DFT results

Q: What does HSE03 give for MgCd2ZnTe4 (R3m)?
A: The calculated E_g (direct) is 1.563 eV.

Q: What does HSE06 hybrid DFT give for CdZn3SeTe3 (Amm2) ((010) biaxial strain, ε = +0.5%)?
A: The calculated E_g (direct) is 1.754 eV.

Q: What does r2SCAN+D3(BJ) give for LiNaSO4 (I-4)?
A: The calculated E_g (direct) is 6.587 eV.

Q: What does DFT-LDA give for BiNbO4 (Cmc21)?
A: The calculated E_g (direct) is 2.809 eV.
In experiments on BiNbO4 (P-1), the band gap is 3.36 eV (powder, diffuse reflectance).

Task: estimate the HSE06+D3(BJ) result for SnInBiSe (P3m1).
Answer: calculated E_g (direct) 0.367 eV

Q: What does HSE06 hybrid DFT give for In2GaAl3Sb6 (P-4m2)?
A: The calculated E_g (direct) is 1.180 eV.

Task: estimate the DD-PBE0 result for wolframite-type scandium niobate (P2/c).
Answer: calculated E_g (direct) 5.273 eV
Measurements on it find an optical gap of 4.8 eV (from a fit with excitons, not a Tauc plot, at room temperature, by diffuse reflectance, on a powder).

Q: What does HSE06+D3 give for Hf2SnSe6 (P-3m1) ((0001) biaxial strain, ε = +1%)?
A: The calculated E_g (direct) is 1.866 eV, the strain-induced change in total energy is 2.130 meV per atom and the ⟨σ_∥⟩ (tension positive) is 1.344 GPa.

Q: What does HSE06+D3(BJ) give for 1T-tin diselenide (P-3m1) (at p = 4 GPa)?
A: The calculated E_g (direct) is 1.730 eV.
In experiments on SnSe2 (CdI2 type, P-3m1) at ambient pressure, the smallest direct gap is 1.97 eV (single crystal, 77 K, allowed direct transitions, optical absorption edge).

Task: estimate the HSE06 hybrid DFT result for NaCa2AlS4 (I-42m) (remark: doubtful: it relaxed to a cell whose proportions differ from the given one's by over 8%).
Answer: calculated E_g (direct) 4.527 eV, m_h* (harmonic average over directions) 2.692 mₑ, polycrystalline shear modulus in the Voigt-Reuss-Hill approximation 7.61 GPa, Young's modulus E in the Hill approximation 20.93 GPa, elastic stiffness coefficient c11 68.66 GPa and elastic stiffness coefficient c12 29.94 GPa

Task: estimate the AK13 result for Th2N2Se (P-3m1) (+1% uniaxial strain along [1-100]).
Answer: calculated E_g (direct) 2.539 eV

Task: estimate the HSE06@PBE result for calcite-type gallium borate (under uniaxial strain of -1.6% in the [0001] direction).
Answer: calculated E_g (direct) 6.144 eV

Q: What does HSE06 hybrid DFT give for MgHg6Te7 (R3m) (under uniaxial strain of +1.6% in the [0001] direction)?
A: The calculated E_g (direct) is 0.150 eV.

Task: estimate the HSE06 hybrid DFT result for Al2PAs (P3m1) (under uniaxial strain of +3% in the [0001] direction).
Answer: calculated E_g (direct) 2.870 eV

Task: estimate the optPBE-vdW result for orthorhombic cesium lead bromide.
Answer: calculated E_g (direct) 2.965 eV

Task: estimate the ωB97X result for Al3P2As (P3m1) ((0001) biaxial strain, ε = +2.25%).
Answer: calculated E_g (direct) 7.412 eV

Task: estimate the r2SCAN+D3(BJ)-ATM result for Sc4La3BiO12 (P1) ((001) biaxial strain, ε = -2%).
Answer: calculated E_g (direct) 3.857 eV

Q: What does PBEsol0 give for α-cristobalite-like carbon dioxide?
A: The calculated E_g (direct) is 9.836 eV.

Q: What does HSE06 hybrid DFT give for Mg2HfO4 (Imma)?
A: The calculated E_g (direct) is 5.963 eV.

Task: estimate the DD-r2SCANH result for Ba2CaZn3O3S3 (R3).
Answer: calculated E_g (direct) 4.445 eV

Task: estimate the HSE06 hybrid DFT result for cinnabar mercury telluride ((11-20) biaxial strain, ε = +1%).
Answer: calculated E_g (direct) 1.588 eV, strain-induced change in total energy 0.270 meV per atom and ⟨σ_∥⟩ (tension positive) 0.173 GPa
Experiment gives unstrained HgTe (F-43m) a band gap of 0 eV (a semimetal, at an unstated temperature).

Task: estimate the HSE06 hybrid DFT result for Mg3HgTe4 (P-43m) (under uniaxial strain of +3% in the [001] direction).
Answer: calculated E_g (direct) 1.891 eV, strain-induced change in total energy 2.374 meV per atom and longitudinal stress in uniaxial tension (+) or compression (−) 0.775 GPa

Q: What does DD-r2SCANH give for CuAu-ordered InGaP2 (under uniaxial strain of +1% in the [001] direction)?
A: The calculated E_g (direct) is 1.773 eV.
Experimentally, unstrained InGaP2 (alloy, F-43m) has a band gap of 1.9 eV (295 K).

Task: estimate the evGW@r2SCAN result for BeCd3S4 (I-42m).
Answer: calculated E_g (direct) 3.102 eV